## scheelite-type NaIO4 in No. 88
r2SCAN meta-GGA results
density-of-states mass of conduction electrons: 0.57 m₀
Nc at 300 K: 1.1e+19 cm^-3
energy separation to the next conduction band: 1.72 eV
effective mass (holes): 8.8 m₀
valence band DOS mass: 22 m₀
Nv at 300 K: 2.6e+21 cm^-3

## Y2AlSn2 in No. 127
r2SCAN meta-GGA results
volume-normalised absorption cross-section of a small spherical particle in water over 400–700 nm: 12 μm²/μm³
volume-normalised absorption cross-section of a small spherical particle in water over 700–1350 nm: 4.5 μm²/μm³

## SrIrZnSn in No. 160
r2SCAN meta-GGA results
hyperbolic window width: 0.07 eV
avg. Im ε_inter for λ from 800 to 2500 nm: 33

## KCuC2 in P42/mmc
r2SCAN meta-GGA results
effective mass of holes in the a–b plane: 0.99 m₀

## Ni(NO3)3 in No. 46
HSE06 hybrid DFT results
calculated band gap in one spin channel: 4.85 eV

## Mg2(O2)F5 in No. 65
r2SCAN meta-GGA results
shear modulus: 29.5 GPa
E-modulus: 79.0 GPa
Poisson's ratio: 0.34
mass density: 2.95 g cm⁻³
K: 80.7 GPa
Ranganathan–Ostoja-Starzewski anisotropy index: 3.4

## Mg3CrI8 in No. 12
r²SCAN+U+rVV10 results
μ0M: 0.11 T

## Y2Mg2Zn15 in R-3m
r2SCAN meta-GGA results
minimum Zn–Zn interatomic distance: 2.54 Å
dNN(Mg–Zn): 2.72 Å
dNN(Y–Zn): 3.13 Å

## Lu2GeI2 in No. 166
r²SCAN+rVV10 results
magnitude of the Ge quadrupole coupling constant: 0.865 MHz
highest NQR transition frequency for Ge: 0.144 MHz
main component Vzz of the EFG tensor at I: 1.03 ×10²¹ V/m²
electric field gradient asymmetry η at the iodine nucleus: 0.00
magnitude of the I quadrupole coupling constant: 17.1 MHz
highest NQR transition frequency for I: 5.13 MHz

## HfMnNi6 in No. 123
r2SCAN meta-GGA results
density of states at the Fermi level with spin-orbit coupling: 0.56 per eV per atom
cohesive energy with SOC: 4.89 eV/atom

## PdPt3Au in No. 12
r2SCAN meta-GGA results
CIE L*: 89
colour parameter a*: 1
CIELAB b*: 6
CIELAB chroma: 6

## Cs2H3AsSeO8 in No. 2
r2SCAN meta-GGA results
electron effective mass me* at 6° from c: 0.56 m₀
electron effective mass m* along a direction tilted 6° from the reciprocal axis b*: 0.58 m₀
electron effective mass at 2° from the a axis: 0.65 m₀

## Pr3UO6Cl3 in No. 176
r2SCAN meta-GGA results
average partial charge on praseodymium by Bader partitioning: 2.25 e
average partial charge on uranium by Bader partitioning: 2.91 e
average partial charge on oxygen by Bader partitioning: -1.23 e
average partial charge on chlorine by Bader partitioning: -0.76 e

## C3H9In in No. 148
r²SCAN+rVV10 results
main component Vzz of the EFG tensor at In: 50.9 ×10²¹ V/m²
electric field gradient asymmetry η at the indium nucleus: 0.16
magnitude of the In quadrupole coupling constant: 950 MHz
highest NQR transition frequency for In: 158 MHz

## VMo in No. 221
r2SCAN meta-GGA results
bulk modulus: 239 GPa

## Sr4Bi3F17 in No. 1
r2SCAN meta-GGA results
average volume of strontium atoms by Bader partitioning: 16.3 Å³
average volume of bismuth atoms by Bader partitioning: 15.5 Å³
average volume of fluorine atoms by Bader partitioning: 13.6 Å³

## Ca2Pt2As in No. 71
r2SCAN meta-GGA results
bare plasma frequency ωpl: 4.05 eV
rms band velocity at the Fermi level: 9.22 ×10⁵ m/s
figure of merit ρ0λ: 28.9 ×10⁻¹⁶ Ω m²
lowest free-carrier plasma energy: 0.48 eV
maximum plasma frequency: 6.84 eV
ρλ along the most favorable axis: 10.2 ×10⁻¹⁶ Ω m²

## Pd2P in Fm-3m
r2SCAN meta-GGA results
interband contribution to ε2 at 3 eV: 5.2
interband contribution to ε2 at 5 eV: 11

## La2Zn3Ga4Sn in No. 115, Sn-119 Moessbauer spectrometry
r2SCAN meta-GGA results
tin isomer shift referenced to SnO2 or CaSnO3: 1.91 mm/s
ΔEQ(Sn): 0.88 mm/s
main component Vzz of the EFG tensor at Sn: -10.6 ×10²¹ V/m²
electric field gradient asymmetry η at the tin nucleus: 0.00

## SrCaPb2Cl8 in P2/m
r²SCAN+rVV10 results
magnitude of the Ca quadrupole coupling constant: 0.895 MHz
highest NQR transition frequency for Ca: 0.185 MHz
main component Vzz of the EFG tensor at Pb: 5.62 ×10²¹ V/m²
electric field gradient asymmetry η at the lead nucleus: 0.60

## Ti3Sb in Pm-3n
r2SCAN meta-GGA results
average volume per atom: 17.9 Å³/atom
experimental value: volume = 17.76 Å³/atom (diffraction)

## Sr5Ge2P in No. 140
r2SCAN meta-GGA results
main component Vzz of the EFG tensor at Ge: 12.9 ×10²¹ V/m²
electric field gradient asymmetry η at the germanium nucleus: 0.30
magnitude of the Ge quadrupole coupling constant: 61.2 MHz
highest NQR transition frequency for Ge: 10.1 MHz
main component Vzz of the EFG tensor at P: 1.18 ×10²¹ V/m²
electric field gradient asymmetry η at the phosphorus nucleus: 0.00

## CuAg2In2 in No. 15
r2SCAN meta-GGA results
Cu 3d PDOS at EF (states/eV/Cu atom): 0.063
Ag 4d PDOS at EF (states/eV/Ag atom): 0.034
In 5s PDOS at EF (states/eV/In atom): 0.082
In 5p PDOS at EF (states/eV/In atom): 0.29

## K2NaMgBr5 in No. 36
r²SCAN+rVV10 results
magnitude of the Mg quadrupole coupling constant: 3.12 MHz
highest NQR transition frequency for Mg: 0.925 MHz